Q: What does DFT (r2SCAN) give for KTiON (Pbca)?
A: The magnetic moment is 0.00 μB/atom.

Task: estimate the r2SCAN+D4 result for ScAlTe3Cl (P-3m1).
Answer: calculated electronic band gap 0.00 eV

Q: What does DFT (r2SCAN) give for CoNi (R-3m)?
A: The formation enthalpy is 0.02 eV atom⁻¹.

Q: What does HSE06 with spin-orbit coupling where it matters, at 300 K give for Mg3In2AlP3Se2S (Pmc21)?
A: The hole density-of-states effective mass (HSE06) is 1.16 mₑ.

Q: What does DFT (r2SCAN) give for a (001)-oriented MnFeAl4 surface (P4/mmm)?
A: The surface energy σ is 1.50 J/m2.

Task: estimate the HSE06+D3 result for Sb8Se9S3 (P-1).
Answer: calculated electronic band gap 1.44 eV

Q: What does DFT (r2SCAN) give for Ti4Ni15Si (P4/m)?
A: The mean atomic volume is 11.2 Å³/atom.

Experimentally, CdS (F-43m) has a formation enthalpy of -147.6 kJ/mol (powder, 298 K, oxide melt drop solution calorimetry).
Q: What does DFT (r2SCAN) give for zinc-blende CdS (F-43m)?
A: The formation enthalpy is -0.81 eV atom⁻¹.

Task: estimate the DFT (r2SCAN) result for the (0001) surface of Hf4Au3AlN2 (P-3m1) (remark: on (0001), with the saddle 0.39 eV below the gas).
Answer: r2SCAN H2O(g) dissociative chemisorption barrier 0.00 eV

Task: estimate the r2SCAN, against HSE06's band edges result for interstitial Ru in SrNdAlGeO6 (P42/m) (remark: 4f levels left out).
Answer: defect donor level below the conduction band edge 2.41 eV and deepest defect transition level, from the nearer of the VBM and CBM 2.41 eV

Q: What does DFT (PBEsol) give for Ti2Rh3Ga (C2/m)?
A: The formation enthalpy is -0.81 eV atom⁻¹.

Task: estimate the hybrid DFT (HSE06) result for Cd4Te3S (I-42m).
Answer: calculated electronic band gap 1.56 eV

Q: What does DFT (r2SCAN) give for the (112) surface of Ca7Ta16TeO48 (I-42m)?
A: The surface energy σ is 1.25 J/m2.

Task: estimate the DFT (r2SCAN) result for BaSc6Zr3C6 (C2/m).
Answer: mean atomic volume 22.4 Å³/atom

Q: What does PBEsol ΔSCF, scaled to measurement give for Sr2Si5N8 (Pnma)?
A: The estimated lowest 4f→5d absorption energy of Ce³⁺ is 3.00 eV.

Experimentally, CrN (Fm-3m) has an ordered moment of 2.4 μB (for Cr, in the orthorhombic phase below the Néel point, by neutron diffraction).
Q: What does DFT (r2SCAN) give for rock-salt CrN?
A: The maximum local magnetic moment is 2.33 μB, the saturation magnetisation μ_0M_s is 0.00 T and the magnetic energy difference ΔE = E_other − EFM (lowest-energy other order) is -249 meV per magnetic atom.

Task: estimate the r2SCAN+rVV10 result for GdCd7Zn8SbTe7Se8 (R3m) (remark: the magnetic order is undecided).
Answer: maximum local magnetic moment 7.01 μB, saturation magnetisation μ_0M_s 0.09 T and magnetic energy difference ΔE = E_other − EFM (lowest-energy other order) 0.0 meV per magnetic atom

Q: What does DFT (r2SCAN) give for Gd12Ga6Al10Hf3O48 (R-3)?
A: The formation enthalpy is -3.30 eV atom⁻¹.

Q: What does DFT (r2SCAN) give for a (001)-oriented BeSi3As2 surface (P-4m2)?
A: The surface energy σ is 1.01 J/m2.

Q: What does DFT (r2SCAN) give for Ca4YSb3 (P-31m)?
A: The magnetic moment is 0.00 μB/atom.

Task: estimate the DFT (r2SCAN) result for TaRh4Zn2 (Cmmm).
Answer: crystal density 12.18 g/cm^3, energy relative to the most stable decomposition products 115 meV/atom, energy of cohesion 5.17 eV atom⁻¹ and N(EF) 0.42 per eV per atom

Measurements on BiAsO4 (phase not stated) find a formation enthalpy of -795.21 kJ/mol (298.15 K).
Task: estimate the hybrid DFT (HSE06) result for BiAsO4 (P21/c).
Answer: formation enthalpy -1.30 eV atom⁻¹

Task: estimate the hybrid DFT (HSE06) result for TiW2MnFe5Al3 (I-4m2).
Answer: calculated min. direct gap 1.12 eV and calculated band gap including spin-orbit coupling 0.78 eV

Q: What does HSE06 with spin-orbit coupling give for chalcopyrite MgGeP2?
A: The minimum direct gap minus fundamental gap from HSE06 with spin-orbit coupling is 0.00 eV and the HSE06 band gap reduction due to spin-orbit coupling is 0.01 eV.

Q: What does DFT (r2SCAN) give for a (312)-oriented Ni4Zn2AlGe surface (I4/mmm) (spin-paired calculation)?
A: The surface energy σ is 1.63 J/m2.

Task: estimate the DFT (r2SCAN) result for Ca4Sc3Ir2O4 (I4/mmm).
Answer: calculated electronic band gap 0.00 eV

Q: What does DFT (r2SCAN) give for a (30-32)-oriented CaLa2Cu6 surface (P6/mmm)?
A: The surface energy σ is 1.01 J/m2.

Q: What does DFT (r2SCAN) give for ZrGa4 (P4/mmm)?
A: The shear elastic modulus is 44 GPa and the Young modulus is 114 GPa.

Task: estimate the derived from HSE06, and from the study of self-trapping (r2SCAN, with the carrier's self-interaction removed), with any spin-orbit correction result for orthorhombic KSCN.
Answer: calculated band gap (including any spin-orbit correction) minus the self-trapped hole level depth 4.29 eV

Task: estimate the HSE06+D3 result for CaHg2Cd2O4(OH)Cl (C2/m).
Answer: magnetic moment 0.00 μB/atom

Task: estimate the DFT (r2SCAN) result for V6CrHg2 (I4/mmm).
Answer: magnetic moment 0.02 μB/atom

Task: estimate the DFT (r2SCAN) result for Mn3Rh4Pd2In2Sn (Pmmn).
Answer: maximum local magnetic moment 4.10 μB, saturation magnetisation μ_0M_s 0.87 T, unsigned degree of spin polarisation at EF 14 % and magnetic energy difference ΔE = E_other − EFM (lowest-energy other order) 7 meV per magnetic atom